{"formula": "V₆PtPd", "sg": "Pm3̄", "case": "-0.75% isotropic strain within the (001) plane", "xc": "DFT (PBEsol)", "density [g/cm³]": 9.488, "mean distance to the nearest neighbour [Å]": 2.429, "shortest distance from Pd to its first shell of neighbours [Å]": 2.641, "longest distance from Pd to its first shell of neighbours [Å]": 2.663, "strain normal to the (001) plane [%]": 0.521}
{"formula": "WVC₂", "sg": "Pmm2", "case": "under biaxial strain of -2.25% in the (100) plane, other dimensions fixed", "xc": "DFT (PBE)", "density of states within about 0.2 eV of the Fermi level [states/eV per atom]": 0.700, "mean Fermi velocity [10⁵ m/s]": 3.151, "energy relative to the unstrained cell [meV/atom]": 24.90, "mean in-plane stress, positive in tension [GPa]": -18.64}
{"formula": "Ta₃Nb₂VN₆", "sg": "P6̄", "xc": "DFT (PBEsol)", "theoretical band gap [eV]": 0.0}
{"formula": "GeSnS2Se2", "case": "sheet", "xc": "DFT (LDA)", "electron affinity [eV]": 5.8}
{"formula": "Ti₄Pt₃NiGe₄", "sg": "R3m", "case": "+1.5% isotropic strain within the (0001) plane", "xc": "DFT (r2SCAN)", "strain normal to the (0001) plane [%]": -1.051}
{"formula": "BaPbZr₂O₆", "sg": "Amm2", "xc": "DFT (PBEsol)", "density [g/cm³]": 7.106, "mean distance to the nearest neighbour [Å]": 2.161, "lattice constant a [Å]": 8.317, "lattice constant b [Å]": 5.881, "lattice constant c [Å]": 5.952, "mean distance from the Zr site to its 6 nearest neighbours [Å]": 2.094}
{"formula": "Zn₂GaAl₃O₈", "sg": "Cm", "case": "uniaxially strained by +2% along [010]", "xc": "DFT (PBEsol)", "longest distance from Zn to its first shell of neighbours [Å]": 1.960, "mean transverse strain [%]": -0.714}
{"formula": "Cd₅SeTe₄", "sg": "R3m", "xc": "Stillinger-Weber (force field)", "elastic constant C44 [GPa]": 19.68, "Poisson's ratio (Hill average)": 0.292, "longitudinal speed of sound in a polycrystal [km/s]": 3.539, "transverse speed of sound in a polycrystal [km/s]": 1.917, "elastic Debye temperature [K]": 199.3}
{"formula": "CsPbBrCl₂", "sg": "P4/mmm", "case": "uniaxially strained by +2.25% along [001]", "xc": "DFT (r2SCAN)", "hole mass (harmonic mean over directions) [m_e]": 0.196}
{"formula": "ZrWMo₂Se₂Te₆", "sg": "Pm", "case": "under 4 GPa", "xc": "DFT (LDA)", "volume [Å³/atom]": 23}
{"formula": "InGaS₂", "case": "two-dimensional structure, biaxially strained in plane by -1%", "xc": "WC", "remark": "doubtful", "hole mass (harmonic mean over directions) [m_e]": 3.724}
{"formula": "Sn₂SeO₃", "sg": "R3̄m", "xc": "SevenNet-l3i5 (machine-learned potential)", "bulk modulus [GPa]": 67}
{"formula": "ScIn2AlN4", "sg": "C2", "xc": "r²SCAN+D3(BJ)-ATM", "volume [Å³/atom]": 11}
{"formula": "K₃CuO₂", "sg": "Pn3̄m", "case": "under 4 GPa", "xc": "DFT (r2SCAN)", "volume [Å³/atom]": 17}
{"formula": "MnCo₇", "sg": "P4/mmm", "xc": "vdW-DF-C09", "density of states within about 0.2 eV of the Fermi level [states/eV per atom]": 1.581, "spin polarisation near the Fermi level [%]": -12.97, "largest spin moment on one atom [μB]": 1.630}
{"formula": "Na₂ZnSnO₄", "sg": "P1", "xc": "MACE-MPA-0+D3(BJ) (machine-learned potential)", "transverse speed of sound in a polycrystal [km/s]": 3.290, "elastic Debye temperature [K]": 480.8}
{"formula": "LiBiHf₂O₆", "sg": "Fm3̄m", "xc": "r²SCAN+rVV10", "volume [Å³/atom]": 13}
{"formula": "BeHg₃Zn₂Se₆", "sg": "Cm", "case": "constrained to the BeHg₃Zn₂S₆ lattice", "xc": "DFT (PBEsol)", "remark": "doubtful: a control may not isolate what it is meant to, or may not be quite as described", "theoretical band gap [eV]": 0.3}
{"formula": "PdNiSi₂", "sg": "P4mm", "case": "under 3 GPa", "xc": "DFT (PBEsol)", "remark": "without LO-TO splitting", "top optical phonon [cm-1]": 401}
{"formula": "CoZr₃Ni₂Si₃", "sg": "P3m1", "xc": "r²SCAN+rVV10", "volume [Å³/atom]": 16}
{"formula": "PbTiO₂Te", "sg": "Pmm2", "xc": "SevenNet-l3i5 (machine-learned potential)", "lowest optical phonon at the zone centre (negative if imaginary) [cm⁻¹]": -141.6}
{"formula": "Sc3GaSi", "sg": "Pm-3m", "xc": "PBE+rVV10L", "remark": "doubtful", "density of states within about 0.2 eV of the Fermi level [states/eV per atom]": 0.645}
{"formula": "TiTaW₂Mo₄", "sg": "P4/mmm", "case": "+0.75% isotropic strain within the (001) plane", "xc": "PET-OMAD-S (machine-learned potential)", "energy relative to the unstrained cell [meV/atom]": 2.117, "mean in-plane stress, positive in tension [GPa]": 2.888}
{"formula": "TiFe₂", "sg": "C2/m", "xc": "PET-OMat-S (machine-learned potential)", "remark": "not the ground state", "energy of formation [eV/atom]": -0.2, "measured": "TiFe2 (P63/mmc): formation enthalpy = -81.6 kJ/mol (298 K, solution calorimetry in liquid Al)"}
{"formula": "TiNbSi₂", "sg": "R3̄m", "xc": "DFT (PBEsol)", "density of states within about 0.2 eV of the Fermi level [states/eV per atom]": 0.593, "mean Fermi velocity [10⁵ m/s]": 3.584, "Drude plasma energy (mean over directions) [eV]": 3.714, "Drude plasma energy (in the basal plane) [eV]": 3.985, "Drude plasma energy (along c) [eV]": 3.103, "resistivity times mean free path, ρλ (mean over directions) [10⁻¹⁶ Ω m²]": 13.90}
{"formula": "HfZr₃O₈", "sg": "P4̄m2", "case": "-0.8% isotropic strain within the (001) plane", "xc": "PET-OMAD-S (machine-learned potential)", "volume [Å³/atom]": 11}
{"formula": "Al4PAs2Sb", "sg": "Pmm2", "case": "on the lattice of Ga4PAs2Sb", "xc": "DFT (r2SCAN)", "theoretical smallest direct gap [eV]": 1.029}
{"formula": "Hg₃S₂Se", "sg": "I4̄m2", "case": "constrained to the Cd₃S₂Se lattice", "xc": "DFT (PBEsol)", "remark": "doubtful", "shear modulus (Hill average) [GPa]": 12.49, "Young's modulus (Hill average) [GPa]": 35.20, "elastic constant C11 [GPa]": 88.43, "elastic constant C12 [GPa]": 45.57, "elastic constant C13 [GPa]": 59.88, "elastic constant C33 [GPa]": 73.11}
{"formula": "Heusler Co₂MnGa", "sg": "Fm3̄m", "case": "under 4 GPa", "xc": "DFT (PBE)", "net moment [μB/atom]": 1.0, "measured": "Co2MnGa (L21 full Heusler (Cu2MnAl type), Fm-3m) at ambient pressure: saturation moment per atom = 1.012 μB (magnetometry)"}
{"formula": "Sn₃Hf₃N₈", "sg": "Imm2", "xc": "MACE-MPA-0 (machine-learned potential)", "remark": "without LO-TO splitting", "top optical phonon [cm-1]": 718}
{"formula": "Ba3In2O6", "sg": "I4/mmm", "xc": "DFT (LDA)", "remark": "doubtful: it includes the strain energy of another functional's geometry", "energy of formation [eV/atom]": -2.5}
{"formula": "TaMoSe₄", "case": "two-dimensional structure", "xc": "r²SCAN+rVV10", "density of states within about 0.2 eV of the Fermi level [states/eV per atom]": 0.518}